Calculated properties

Calculations on ordered InGa₀.₅Al₀.₅O₃ in P-6m2 with HSE06@PBE yield a theoretical band gap of 3.47 eV.

With r²SCAN+rVV10, we obtain for tetragonal cuprous iodide ([110] axis strained uniaxially by -1%) a theoretical band gap of 1.99 eV. As measured, unstrained CuI (zincblende, F-43m) has a band gap of 3.1 eV.

Calculations on PbSi3C2Ge2 in Pm with GGA-PBE yield a theoretical band gap of 0.00 eV.

With GGA-PBE, we obtain for AuAlTi₂O₆ in Pmm2 (at a pressure of 15 GPa) a theoretical band gap of 0.78 eV.

Calculations on Sr2TiSnO6 in P4/mmm (P4/mmm order with 33% unlike pairs) with r²SCAN yield a theoretical band gap of 2.37 eV.

With PBE0@PBE, we obtain for cubic perovskite barium zirconium oxide a theoretical band gap of 5.69 eV. Experiment gives it a band gap of 5.0 eV (perovskite, powder, optical spectroscopy).

Calculations on WSSe in R3m with GW (G0W0@PBE) yield a theoretical band gap of 1.15 eV. Measurements on WSSe (R3m) find an optical gap of 1.77 eV (film, 1 layer, 295 K, micro-photoluminescence peak).

Calculations on Al₆PAs₅ in P3m1 with DFT-LDA yield a theoretical band gap of 1.26 eV.

Calculations on Mo₄GaSe₈ in F-43m with PBE+rVV10L yield a theoretical band gap of 0.00 eV.

Calculations on NaCuH2S2 in C2 with r²SCAN yield a theoretical band gap of 2.72 eV.

Calculations on Ag5Ti2F13 in C2/m (+1% biaxial strain in the (001) plane) with GGA-PBE yield a theoretical band gap of 2.04 eV.

With mBJ, we obtain for SnSi₅ in Imm2 a theoretical band gap of 0.88 eV.